ordered CdS0.5Se0.5 (R3m), (11-20) facet, t_film = 6.4 Å by DFT (PBEsol) -> ionization potential 5.73 eV
Sb2SSeTe, point defect V_Te^{×} (6-fold site) in a sheet, calculated in a cell of 20 atoms by MS2 (remark: doubtful) -> ionization potential 5.11 eV
ordered GaTe0.5Se0.5 (R3m), 2D sheet, 2-layer slab by PBEsol+D3(BJ)+SOC (remark: doubtful) -> ionization potential 5.19 eV
rutile titanium dioxide (P42/mnm), (001) facet, t_film = 7.4 Å by DFT (PBEsol) -> ionization potential 5.70 eV [measured: ionisation energy = 7.57 eV (single crystal, (001) face, UPS work function plus XPS valence-band edge)]
WMoO6 (Pm), sheet, 1 layer by DFT-LDA (remark: doubtful) -> ionization potential 8.44 eV
AlB3N2P2 (Cm), (010) facet, t_film = 7.6 Å by PBE+D3 -> ionization potential 5.00 eV
Ga3AlP3As (Cm), (010) facet, t_film = 3.9 Å by DFT-LDA -> ionization potential 5.83 eV
YSc2AlN4 (Cm), (010) surface, 4.7 Å film by HSE06 hybrid DFT (remark: doubtful: the step to a band edge, which was taken from another method's bands, may not hold here) -> ionization potential 3.74 eV
4H-germanium, (0001) facet, 6.6 Å film with H-terminated surfaces by HSEsol -> ionization potential 5.03 eV
HfSn3Se8, 2D sheet by HSEsol -> ionization potential 6.60 eV
In3PAsSb (Imm2), (100) facet, t_film = 11.1 Å by HSE06 hybrid DFT -> ionization potential 5.04 eV
In3Al2As4Sb (R3m), (11-20) facet, t_film = 4.3 Å by PBE+D3 -> ionization potential 5.18 eV